Computed values

[r2SCAN meta-GGA] InTaO₄ in P2₁2₁2: cell volume per atom = 12 Å^3/atom; vs experimental value: InTaO4 (P2/c): volume = 11.98 Å³/atom (diffraction)
[GGA-PBEsol] Co₄Pt₅Cu in P4/mmm, +1% biaxial strain in the (001) plane (remark: doubtful): MAE per atom (> 0 for easy axis) = 0.358 meV per atom, magnetocrystalline anisotropy energy per unit volume (positive values favor an easy axis) = 4.379 MJ/m³
[PET-OMat-S (machine-learned potential)] CaZnBiSb in I4/mmm, on the lattice of SrZnBiSb: Hill-averaged shear modulus G_H = 8.11 GPa, VRH-averaged elastic modulus E = 21.18 GPa, single-crystal elastic constant C11 = 51.32 GPa, single-crystal elastic constant C12 = 29.94 GPa, single-crystal elastic constant C13 = 11.60 GPa, single-crystal elastic constant C33 = 11.66 GPa
[MS0] Ru₃Pt₂Ag in Cm, +0.5% biaxial strain in the (001) plane: density of electronic states g(E) within roughly 0.2 eV on either side of the Fermi level = 1.077 states/eV per atom
[HISS] FeCo3Ni in Pmm2, on the lattice of IrCo3Ni: density of electronic states g(E) within roughly 0.4 eV on either side of the Fermi level = 0.288 states/eV per atom, spin polarization around the Fermi energy = -0.37 %, maximum local spin moment = 3.346 μ_B
[r2SCAN meta-GGA] HfNi₆Ge₆ in P6/mmm: heat of formation = -0.3 eV per atom
[TASK] Ce₂CuRuSi₂ in P4̄m2, +1.5% biaxial strain in the (001) plane: net magnetic moment μ = 0.5 Bohr magnetons per atom
[LAK] LiZrPtIn in P4/nmm (remark: doubtful: it includes the strain energy of another functional's geometry): heat of formation = -0.7 eV per atom
[rev-vdW-DF2] In5Ga3Te8 in P3m1: cell volume per atom = 34 Å^3/atom
[DFT-LDA] MgZnSe₂ in P6̄m2, +3% uniaxial strain along [0001], other dimensions held (remark: without LO-TO splitting): highest optical phonon frequency at Γ = 329 1/cm
[HSE06 hybrid DFT] ZnCd3Te4 in Pm-3m: bulk elastic modulus = 54 GPa
[r2SCAN meta-GGA] Ti₂Nb₄Ni₉ in Cm: lattice parameter a = 8.439 Å, b-axis lattice constant = 11.04 Å, lattice parameter c = 5.963 Å, mass per unit volume = 8.400 g/cm3, mean nearest-neighbour distance = 2.508 Å, conventional-cell β = 134.9 degrees
[r2SCAN meta-GGA] HfInSn in Cmcm: heat of formation = -0.2 eV per atom
[r2SCAN meta-GGA] HfMnGaC in P-6m2: net magnetic moment μ = 0.4 Bohr magnetons per atom
[HSE06+D3] C6H11AuCl2S3 in P212121, +2% uniaxial strain along [001]: largest H–ligand distance in the first coordination shell = 1.095 Å
[GGA-PBEsol] BaCaHgP₂ in P1, P1 order with 50% unlike pairs: heat of formation = -0.8 eV per atom
[BEEF-vdW] Ca₂Au₃Ga in R3̄m: heat of formation = -0.6 eV per atom
[r2SCAN meta-GGA] Mn₃Sn₂ in Pnma, +3.6% shear strain between [100] and [010]: net magnetic moment μ = 2.1 Bohr magnetons per atom
[GGA-PBEsol] LaCuSbS in R3̄m: heat of formation = -1.0 eV per atom
[HSE06 hybrid DFT] Al₄GaAs₅ in I4̄: calculated electronic band gap = 2.1 eV
[SevenNet-l3i5 (machine-learned potential)] CrN₂ in P6̄m2: Hill-averaged shear modulus G_H = 120.8 GPa, VRH-averaged elastic modulus E = 324.0 GPa, single-crystal elastic constant C11 = 406.1 GPa, single-crystal elastic constant C12 = 244.1 GPa, single-crystal elastic constant C13 = 199.0 GPa, single-crystal elastic constant C33 = 1231 GPa
[r2SCAN meta-GGA] Sr₃Ca₃Ge₁₀ in C2: cell volume per atom = 24 Å^3/atom
[GGA-PBEsol] BeCu₂SiS₄ in I4̄: cell volume per atom = 16 Å^3/atom
[SevenNet-0 (machine-learned potential)] Pb2BiNbO6 in C2/m: Hill-averaged shear modulus G_H = 35.52 GPa, VRH-averaged elastic modulus E = 96.69 GPa, Poisson's ratio ν_H in the Hill approximation = 0.361, v_L (polycrystal) = 4.344 km/s, transverse acoustic velocity v_T in polycrystalline form = 2.027 km/s, θ_D from elastic constants = 271.9 K
[r2SCAN meta-GGA] 10H-ZnS in P6₃mc: cell volume per atom = 20 Å^3/atom; vs experimental value: volume = 19.76 Å³/atom (10-layer polytype, diffraction)
[GGA-PBEsol] K₂PbI₄ in Imma: calculated electronic band gap = 1.1 eV
[PET-MAD-S 1.6 (machine-learned potential)] LaTlInBiSe₄ in P2/m: cell volume per atom = 31 Å^3/atom
[r2SCAN meta-GGA] AuRh₇ in Fm3̄m, +2.4% uniaxial strain along [110], other dimensions held: mean nearest-neighbour distance = 2.716 Å, minimum distance from Rh to its nearest neighbors = 2.716 Å, largest Rh–ligand distance in the first coordination shell = 2.781 Å
[r2SCAN+rVV10] NiOF₃ in C2/m, -2.4% uniaxial strain along [010]: lattice parameter a = 11.92 Å, b-axis lattice constant = 2.928 Å, lattice parameter c = 7.138 Å, mass per unit volume = 3.640 g/cm3, mean nearest-neighbour distance = 1.723 Å, minimum distance from F to its nearest neighbors = 1.765 Å
[MACE-MPA-0 (machine-learned potential)] In5Ga2ScN8 in P3m1: Hill-averaged shear modulus G_H = 54.53 GPa, VRH-averaged elastic modulus E = 142.1 GPa, single-crystal elastic constant C11 = 196.1 GPa, single-crystal elastic constant C12 = 86.83 GPa, single-crystal elastic constant C13 = 74.13 GPa, single-crystal elastic constant C33 = 221.9 GPa
[MACE-MPA-0 (machine-learned potential)] Sr₂PdAg in Fm3̄m (remark: without LO-TO splitting): highest optical phonon frequency at Γ = 114 1/cm
[DFT-LDA] α-cristobalite GeO₂, -2.4% uniaxial strain along [110]: cell volume per atom = 14 Å^3/atom; vs experimental value: unstrained GeO2 (P42/mnm): volume = 9.23 Å³/atom (diffraction)